Within DFT (PBE), tetragonal Nb3Si (I-4) is found to have a magnetic moment of 0.00 μB/atom.

Within DFT (PBE), Cs2OsO2Cl4 (C2/m) is found to have a density of 3.74 g/cm³, an energy above competing phases of 11 meV/atom and a cohesive energy of 3.78 eV/atom.

Within DFT (r2SCAN), triclinic OsCoSr2O6 (P-1) is found to have a largest atomic moment of 2.69 μB, a magnetisation of 0.00 T and a lead of parallel spins over the best other order of -148 meV per magnetic atom.

ScAlO3 (R3c) was studied in DFT (r2SCAN), where its electronic permittivity by r2SCAN equals 3.90.

Within PBEsol+U+V (U and V by linear response), monoclinic CoTeO4 (P2_1/c) (element: Co) is found to have a largest moment of an atom by PBEsol+U+V of 2.60 μB.

Li4ZnP2 (R3m) was studied in LAK, where its calculated least direct gap equals 2.09 eV.

orthorhombic Ta12O7 (Cmmm) (NM calculation) was studied in DFT (PBE), where its formation energy equals -1.39 eV/atom.

Within DFT (r2SCAN), rhombohedral Cu4ScB (R3m) is found to have a calculated band gap of 0.00 eV.

As measured, La2O2S (P-3m1) has a volume of 19.70 Å³/atom (diffraction). hexagonal lanthanum oxysulfide was studied in r2SCAN+rVV10, where its volume equals 19.6 Å³/atom.

Within HSEsol, tetragonal ZnLiRbSe2 (I-4m2) is found to have a magnetic moment of 0.00 μB/atom.

hexagonal CrVC2 (P6_3/mmc) was studied in DFT (r2SCAN), where its calculated band gap equals 0.00 eV.

hexagonal Os2La2I (P6_3/mmc) was studied in DFT (PBE), where its formation energy equals -0.59 eV/atom.

monoclinic Al13Os4 (C2/m) was studied in DFT (r2SCAN), where its density equals 7.11 g/cm³, its cohesive energy equals 5.16 eV/atom and its states at Fermi level equals 0.27 per eV per atom.

Within r2SCAN+U, tetragonal MnB2O4 (I-4) is found to have a lowest optical vibration at Γ of 176 cm⁻¹ and a highest vibration at Γ, without the longitudinal shift of 984 cm⁻¹.

Within r2SCAN+rVV10, Rb3Au3Bi2 (R-3m) is found to have a shear modulus of 10 GPa and a Young's modulus of 25 GPa.

Within r2SCAN+rVV10, tetragonal CuNa3SeCl2 (P4/nmm) is found to have a magnetic moment of 0.00 μB/atom.